r2SCANh run on orthorhombic La2S3 in Pnma finished: Debye temperature = 304 K; vs lab value: Debye temperature 317 K (α)
HSEsol run on α-NbO2 finished: Debye temperature = 606 K; vs lab value: Debye temperature 597 K (from elastic constants, from low-temperature ultrasonic elastic constants)
HSEsol run on orthorhombic In4Se3 in Pnnm finished: Debye temperature = 191 K; vs lab value: Debye temperature 198 K (from elastic constants, ultrasonic pulse-echo)
HSE06 run on tetragonal Hg2Pt in P4/mmm finished: Debye temperature = 176 K; vs lab value: Debye temperature 167 K (tetragonal, from two-phase Hg63Pt37 sample, Mössbauer recoil-free fraction)
HSE06+D3 run on fcc Au finished: Debye temperature = 170 K; vs lab value: Debye temperature 165 K (compiled low-temperature limit)
HSEsol run on zinc-blende ZnS in F-43m finished: Debye temperature = 363 K; vs lab value: Debye temperature 315 K (cubic, 300 K)
HSEsol run on CaMgSi in Pnma finished: Debye temperature = 517 K
B3LYP run on wurtzite ZnO in P63mc finished: Debye temperature = 436 K; vs lab value: Debye temperature 416 K
r2SCANh run on α-Al2O3 in R-3c finished: Debye temperature = 1052 K; vs lab value: Debye temperature 1029 K (corundum, polycrystal, 298 K, from elastic constants)
r2SCANh run on skutterudite IrSb3 finished: Debye temperature = 317 K; vs lab value: Debye temperature 303 K (skutterudite)